How well do first-principles methods describe C4H10BClN2O (P-1)?

Volume
- calculated, r2SCAN+rVV10: 9.46 Å³/atom
- lab: 10.04 Å³/atom (173 K, diffraction)